compound & symmetry & method & formation energy from the elements [eV per atom] & lab value \\
\hline
defect zincblende Si$_{3}$P$_{4}$ & - & LAK & -0.12 & - \\
alpha-MgH$_{2}$ & - & r²SCAN & -0.27 & formation enthalpy = -75 kJ/mol (rutile-type, from dissociation enthalpy, standard pressure) \\
monoclinic double perovskite Sr$_{2}$CaMoO$_{6}$ & - & r²SCAN & -2.94 & - \\
Li2Co(CO3)2 & Fdd2 & r²SCAN & -1.69 & - \\
Mg$_{5}$P$_{8}$ & C2/m & r²SCAN & -0.52 & - \\
chalcopyrite AgAlTe$_{2}$ & - & r²SCAN & -0.44 & - \\
Na2H4Te2O7 & P-1 & r2SCAN+rVV10 & -1.33 & - \\
Sr$_{9}$Cu$_{2}$Cd$_{4}$O$_{14}$ & C2/m & HSE06 & -2.02 & - \\
Mn3W(PO4)6 & R3 & r2SCAN+U & -2.23 & - \\
CuSiO$_{3}$ & Pmma & r2SCAN+U & -2.16 & - \\
ordered Hf$_{0.5}$Ti$_{0.5}$O$_{2}$ & P2$_{1}$2$_{1}$2 & r²SCAN & -3.52 & HfTiO4 (orthorhombic alpha-PbO2 type, disordered, Pbcn): formation enthalpy = -2034 kJ/mol (powder, 298 K, oxide-melt solution calorimetry with tabulated oxide enthalpies) \\
CsPr2Ag3Te5 & Cmcm & r2SCAN+rVV10 & -1.07 & - \\